CoI2 (P-3m1): calculated and measured properties

### Lattice constant c
| source | value | notes |
|---|---|---|
| rev-vdW-DF2 | 6.244 Å | calculated |
| measured | 6.65 Å | - |